First-principles data

## U2Co3Si in P63/mmc
BEEF-vdW results
N(E) within ~0.4 eV of E$_F$: 1.477 states/eV per atom
electron spin polarization in an energy window around E$_F$: 21.23 %
maximum site-projected spin moment: 0.792 Bohr magnetons

## C$_{16}$H$_{10}$ZnN$_4$O$_2$ in P$\bar{1}$, under 4 GPa pressure
r2SCAN results
calculated band gap E$_g$: 2.5 eV

## Ga1 Mg1 Pd1 in I4mm
MS0 results
ΔH$_f$: -0.6 eV/atom

## Cu2 F6 K1 Rb1 in I422, under 4 GPa pressure
MS0 results
calculated band gap E$_g$: 0.0 eV

## As1 O6 Y3 in R$\bar{3}$
GW (G0W0 from r2SCAN) results
calculated lowest direct band-gap energy E$_{dir}$: 4.052 eV

## In2 Se1 in Fmm2, under 6 GPa pressure
PBEsol results
volume per atom: 22 Å³/atom

## N1 Te1 U1 in P4/nmm
LDA results
remark: doubtful: it relaxed to a cell whose proportions differ from the given one's by over 8%
volume per atom: 18 Å³/atom
experiment: volume 19.60 Å³/atom (diffraction)

## Ag8 Ge3 S12 Si1 in P1
PBEsol results
volume per atom: 21 Å³/atom